[DFT-r2SCAN] double hexagonal close-packed Pr: elastic stiffness constant C11 = 54.3 GPa, elastic stiffness constant C12 = 24.6 GPa, elastic stiffness constant C13 = 16.1 GPa, elastic stiffness constant C33 = 61.0 GPa, elastic stiffness constant C44 = 14.3 GPa; vs lab value: C11 = 49.4 GPa (single crystal), C12 = 22.95 GPa (dhcp), C13 = 14.3 GPa (295 K, measured values compiled by Hearmon), C33 = 57.4 GPa (α, double close-packed hexagonal, 300 K), C44 = 13.59 GPa (α, double close-packed hexagonal, 300 K)
[DFT-r2SCAN] Nb3V (Cmcm): per-atom electron population of the occupied Nb(4d) states = 4.3, occupied Nb 4d band center relative to the Fermi level = -1.77 eV, per-atom electron population of the occupied V(3d) states = 3.8, occupied V 3d band center relative to the Fermi level = -1.42 eV
[r²SCAN+rVV10] Ga2CrTe4 (P-3m1): shortest Ga–Te bond length = 2.61 angstrom, shortest Cr–Te bond length = 2.79 angstrom
[r²SCAN+rVV10] Am2Bi (I4/mmm): orbital-resolved DOS at EF for Am 6d (eV⁻¹ per Am atom) = 0.43, orbital-resolved DOS at EF for Am 5f (eV⁻¹ per Am atom) = 0.29, orbital-resolved DOS at EF for Bi 6s (eV⁻¹ per Bi atom) = 0.009, orbital-resolved DOS at EF for Bi 6p (eV⁻¹ per Bi atom) = 0.096
[DFT-r2SCAN] SrNiAl4 (Cmcm): reflectivity (450 nm) = 59 %, reflectivity (550 nm) = 58 %, reflectivity (633 nm) = 62 %, reflectivity (650 nm) = 62 %
[DFT-r2SCAN] CaLaB12 (P4/mmm): real permittivity ε′ at 633 nm = 6.0, imaginary part of the dielectric function at 633 nm = 0.68
[DFT-r2SCAN] Ti2MoTc3 (P4/mmm): free-carrier plasma energy without interband screening = 5.58 eV, minimum unscreened ħω_p over polarizations = 5.13 eV, lowest bulk plasmon energy = 11.05 eV, plasmonic quality factor −ε1/ε2 at 633 nm = 0.07, solar absorptance αs (opaque) = 37 %, visible light transmission (VLT) through a 10 nm film = 15 %
[DFT-r2SCAN] ordered Fe3Ge0.5Si0.5 (P4/mmm): V/N = 11.6 Å³/atom
[r²SCAN+rVV10] Cs3Sr2USe6 (C2/m): ΔEf = -1.82 eV/atom
[DFT-r2SCAN] LaNiRhSnP (P4/nmm): average Bader volume per La atom = 20.2 Å^3, average Bader volume per Ni atom = 15.2 Å^3, average Bader volume per Rh atom = 16.9 Å^3, average Bader volume per Sn atom = 21.1 Å^3, average Bader volume per P atom = 16.7 Å^3
[DFT-r2SCAN] HfNbCAs (P-3m1): Nb quadrupolar coupling magnitude = 4.59 MHz, highest Nb NQR frequency = 0.766 MHz, As-site Vzz = -4.38 ×10²¹ V/m², ηQ(As) = 0.00, As quadrupolar coupling magnitude = 33.0 MHz, highest As NQR frequency = 16.5 MHz
[DFT-r2SCAN] CaPd2Zn4 (P42/mnm): L* = 83, CIELAB a* = -4, b* (CIELAB color) = 12, C*ab = 13
[DFT-r2SCAN] ordered CoGe0.5Si0.5 (P21): mean Bader charge on cobalt atoms = -0.28 e, mean Bader charge on germanium atoms = 0.15 e, mean Bader charge on silicon atoms = 0.41 e
[DFT-r2SCAN] Ca2Cu4AlGe3 (P-4m2): per-atom electron population of the occupied Cu(3d) states = 9.7, occupied Cu 3d band center relative to the Fermi level = -3.48 eV, per-atom electron population of the occupied Al(3p) states = 2.5, occupied Al 3p band center relative to the Fermi level = -3.38 eV, per-atom electron population of the occupied Ge(4s) states = 1.6, occupied Ge 4s band center relative to the Fermi level = -8.76 eV
[r²SCAN+rVV10 shifted to the HSE06 gap] Cs2CaThTe4 (P2/m): n at 589 nm along the indicatrix axis 33° from the crystallographic c axis = 2.55, refractive index at 589 nm for light polarized at 16° to a = 2.73, b-axis refractive index at 589 nm = 2.74
[DFT-r2SCAN] SrGa2S4 (Fddd): ΔEf = -1.38 eV/atom
[r²SCAN+U] Li2Ag3PuO6 (C2/m): V/N = 12.8 Å³/atom
[r²SCAN+U+rVV10] C2H6MnO6 (P21/c): mean Bader charge on manganese atoms = 1.61 e, mean Bader charge on hydrogen atoms = 0.46 e, mean Bader charge on carbon atoms = 1.70 e, mean Bader charge on oxygen atoms = -1.29 e
[DFT-r2SCAN] CaZn2GaAl (I-4m2): plasma frequency = 6.31 eV, rms Fermi velocity ⟨v_F²⟩^(1/2) = 9.29 ×10⁵ m/s, interconnect figure of merit ρλ = 11.8 ×10⁻¹⁶ Ω m², minimum plasma energy ħω_p = 5.72 eV, ωp,max = 6.59 eV, electrical resistivity times electron mean free path (ρ·λ) for transport along the best axis = 11.2 ×10⁻¹⁶ Ω m²
[DFT-r2SCAN] ZnAu2O4 (I41/a): ΔEf = -0.56 eV/atom
[DFT-r2SCAN] LaIrAuSn2 (P21/m): reflectivity (450 nm) = 42 %, reflectivity (550 nm) = 47 %, reflectivity (633 nm) = 49 %, reflectivity (650 nm) = 50 %
[r²SCAN+U] NiPt2O6 (P-31m): ε″ (interband, 3 eV) = 5.8, ε″ (interband, 5 eV) = 8.7
[DFT-r2SCAN] Ru2PdGa3 (Cmmm): Pd quadrupolar coupling magnitude = 86.3 MHz, highest Pd NQR frequency = 25.3 MHz
[DFT-r2SCAN] La4ZnAl (C2/m) (remark: metallic, and in good metals electrons carry most of the heat): B/G = 1.69, longitudinal elastic wave velocity (vl) = 3.35 km/s, transverse acoustic velocity = 1.92 km/s, mean acoustic wave velocity = 2.14 km/s, T_Debye = 203 K, minimum phonon thermal conductivity = 0.41 W/mK
[DFT-HSE06] Cs5PaS5 (C2): calculated bandgap = 3.14 eV
[DFT-r2SCAN] La6Sb4O12Se3 (Fd-3m), Sb-121 Moessbauer spectrometry: Sb isomer shift relative to InSb = -3.51 mm/s, Sb quadrupole coupling constant = 14.91 mm/s, Sb-site Vzz = -34.0 ×10²¹ V/m², ηQ(Sb) = 0.00
[r²SCAN with spin–orbit coupling] InSe2 (C2/m): bandgap (r2SCAN, SOC included) = 0.52 eV
[DFT-r2SCAN] Ce3Mn2N6 (I4/mmm): shortest Mn–N bond length = 1.91 angstrom, shortest Ce–N bond length = 2.22 angstrom
[r²SCAN+U] Li4MnTaO6 (C2): shortest Mn–O bond length = 1.91 angstrom, shortest Ta–O bond length = 1.97 angstrom, shortest Li–O bond length = 2.03 angstrom
[DFT-r2SCAN] La2Zn2Al (Cmmm): L* = 81, CIELAB a* = 1, b* (CIELAB color) = 0.00, C*ab = 1
[r²SCAN+U] Ba3Ti2VO8 (P-3m1): ΔEf = -3.16 eV/atom
[r²SCAN+rVV10] FeTa2Se5 (Cmcm): ΔEf = -0.78 eV/atom